Computed values

## Tl3RbBr4 (space group Pm-3m), non-spin-polarized
r2SCAN+rVV10 results
formation energy: -1.2 eV/atom

## InBiBa2Te5 (space group Cmc21)
r2SCAN+rVV10 results
calculated band gap: 1.1 eV

## In3AlF6 (space group Immm)
r²SCAN results
calculated band gap: 3.0 eV

## Co2BeCs2Te4 (space group P42/nnm)
a study of an altermagnet's splitting in HSE06 (with r2SCAN+rVV10's k-mesh correction) results
remark: from a coarse k-mesh
mean altermagnetic splitting in HSE06: 0.068 eV

## Pt2Ir3B3 (space group P3m1)
r²SCAN results
density: 17.46 g/cm³
cohesive energy: 6.60 eV/atom
states at Fermi level: 0.45 per eV per atom

## Re6Sr2S11 (space group R-3c)
HSE06 results
calculated least direct gap: 2.23 eV

## HgHfB2O6 (space group R-3)
r2SCANh results
calculated band gap: 3.8 eV

## BaMn7O12 (space group Pm)
r²SCAN results
formation energy: -2.2 eV/atom

## NiCsF4 (space group P4/n)
r2SCAN+U results
density: 4.75 g/cm³
energy above competing phases: 47 meV/atom

## Sc3Ni4Si2B2 (space group Immm)
PBE results
magnetic moment: 0.0 μB/atom

## Zr2Pb3S3 (space group P-6m2), non-spin-polarized
r²SCAN results
formation energy: -1.1 eV/atom

## V2Ca3Li4N6 (space group C2/m)
r²SCAN results
density: 3.14 g/cm³
energy above competing phases: 10 meV/atom
cohesive energy: 4.50 eV/atom

## AuCsSe (space group Cmcm)
r2SCAN+rVV10 results
volume: 35 Å³/atom
experiment: volume = 35.34 Å³/atom (diffraction)

## W2NiO6 (space group P42/mnm)
r²SCAN results
volume: 11 Å³/atom

## ZnIn2S4 (zinc indium sulfide) (space group P-3m1)
r2SCAN+rVV10 results
calculated band gap: 1.2 eV
experiment: ZnIn2S4 (P63mc): band gap = 2.46 eV (powder, diffuse reflectance)

## Y2Au5In3 (space group R-3m)
r²SCAN results
volume: 21 Å³/atom